First-principles data

compound & symmetry & system & theory & remark & result & experimental value \\
\hline
C3H6N8 & P-1 & at 1 GPa & r²SCAN+D3(BJ)-ATM & doubtful & reciprocal of the direction-averaged inverse hole effective mass 2.943 m₀ & - \\
CBrAs & R3m & - & DFT (LDA) & - & reciprocal of the direction-averaged inverse hole effective mass 0.697 m₀ & - \\
YCoNiAs2 & P4/nmm & - & MACE-MPA-0 (machine-learned potential) & - & arithmetic mean of the Voigt and Reuss shear moduli 47.81 GPa; VRH-averaged elastic modulus E 127.6 GPa; C11 200.0 GPa; C12 83.06 GPa; C13 102.6 GPa; C33 178.1 GPa & - \\
LiTiRhPb & F-43m & - & optB88-vdW & without LO-TO splitting & highest optical phonon frequency at Γ 363 cm^-1 & - \\
YInPbCl6 & P312 & - & hybrid DFT (HSE06) & - & calculated direct gap E_g,dir 4.736 eV & - \\
MnCu4In & F-43m & spins parallel & DFT (LDA) & - & atomic volume 12.9 Å³/atom & - \\
TiAg2Al & P4/mmm & - & HSE12 & - & lowest optical phonon frequency at Γ (imaginary shown as negative) 85.04 cm^-1 & - \\
O1-NiO2 & P-3m1 & started as P-3m1 & DFT (r2SCAN) & doubtful: it includes the strain energy of another functional's geometry & E_f -0.85 eV atom⁻¹ & - \\
MgBe3Ge4P8 & C2 & -2.25% biaxial strain in the (001) plane, other dimensions held & DFT (PBEsol) & - & reciprocal of the direction-averaged inverse hole effective mass 0.311 m₀; average in-plane normal stress (+ tensile, − compressive) -5.042 GPa & - \\
Y2Ni4In3 & P-3m1 & - & DFT (PBEsol) & - & atomic volume 17.2 Å³/atom & - \\
Fr2NaLiSe2 & P-4m2 & - & PET-MAD-S 1.6 (machine-learned potential) & - & lowest optical phonon frequency at Γ (imaginary shown as negative) 37.16 cm^-1 & - \\
Pt4AgPdPb2 & I4/mmm & - & DFT (r2SCAN) & - & mean density of states in a window of roughly ±0.2 eV centred on E_F 0.438 states/eV per atom & - \\
Nb2MoGa2 & P4/mbm & - & PET-OMAD-S (machine-learned potential) & without LO-TO splitting & highest optical phonon frequency at Γ 320 cm^-1 & - \\
Au8In3Sn & R3m & - & DFT (r2SCAN) & - & mean density of states in a window of roughly ±0.4 eV centred on E_F 0.369 states/eV per atom & - \\
MgCd2HgTe4 & P3m1 & P3m1 order with 30% unlike pairs & BEEF-vdW & - & ΔE relative to the P3m1 ordered structure (20% unlike pairs) -0.501 meV/atom & - \\
Y4IrO3 & Cmmm & - & DFT (r2SCAN) & - & crystallographic density D_x 7.452 g/cm^3; mean nearest-neighbour distance 2.503 Å; unit-cell parameter a 7.295 Å; cell parameter along the b axis 10.27 Å; unit-cell parameter c 3.544 Å; mean distance d_avg of the 6 nearest atoms from the O site 2.521 Å & - \\
C4H6N6O3 & C2/c & +2.4% biaxial strain in the (001) plane & HSE06+D3 & - & calculated energy band gap 3.62 eV & - \\
Nb4Cu3Rh & Pmmm & - & DFT (r2SCAN) & - & atomic volume 15.0 Å³/atom & - \\
TlTe2 & C2/m & - & DFT (PBEsol) & without LO-TO splitting & highest optical phonon frequency at Γ 150 cm^-1 & - \\
CH4N2Se & Pmc21 & on the lattice of CH4N2S & TPSS & doubtful: a control may not isolate what it is meant to, or may not be quite as described & calculated direct gap E_g,dir 3.158 eV & - \\
NiCuAl2 & Imm2 & - & DFT (PBEsol) & - & E_f -0.32 eV atom⁻¹ & - \\
Au & I4/mmm & - & SevenNet-l3i5 (machine-learned potential) & - & atomic volume 18.5 Å³/atom & Au (Fm-3m): volume = 16.96 Å³/atom (diffraction) \\
TiTaRu2Si4 & P4mm & - & DFT (r2SCAN) & - & calculated energy band gap 0.00 eV & - \\
LiAuH2S2 & Pm & at 6 GPa & hybrid DFT (HSE06) & - & calculated energy band gap 1.93 eV & - \\
BiSb3P4Te4 & P1 & - & vdW-DF2 & doubtful: it relaxed to a cell whose proportions differ from the given one's by over 8% & E_f 0.07 eV atom⁻¹ & - \\
Zr2CoRuSi2 & C2/m & - & DFT (PBEsol) & - & atomic volume 15.1 Å³/atom & - \\
Pt7Ni & Fm-3m & -3% uniaxial strain along [111] & EAM (force field) & - & strain energy 10.82 meV/atom; applied uniaxial stress (σ > 0 for tension) -7.859 GPa & - \\
YB6 & Pm-3m & +2% biaxial strain in the (110) plane & DFT (r2SCAN) & - & mean density of states in a window of roughly ±0.2 eV centred on E_F 0.121 states/eV per atom; strain energy 7.401 meV/atom; average in-plane normal stress (+ tensile, − compressive) 6.056 GPa & - \\
VCo4Ga3 & Cmcm & - & DFT (PBEsol) & - & mean density of states in a window of roughly ±0.4 eV centred on E_F 0.747 states/eV per atom; spin polarisation near the Fermi level 29.15 %; highest spin magnetic moment among all atomic sites 0.547 μ_B & - \\
Mn8Ga & I4/mmm & - & GAM & doubtful: a missing or small moment may come from starting with too little spin, or none & atomic volume 11.0 Å³/atom & - \\
W2TiS5Te & Cm & +1% biaxial strain in the (001) plane & r²SCAN+D3(BJ) & - & atomic volume 20.1 Å³/atom & - \\
Sc3CuSiS7 & P63 & +2.25% shear strain between [1-100] and [11-20] & DFT (r2SCAN) & - & mean nearest-neighbour distance 2.249 Å; shortest bond length from Cu to its first coordination sphere 2.174 Å; maximum first-shell bond length around copper 2.181 Å & - \\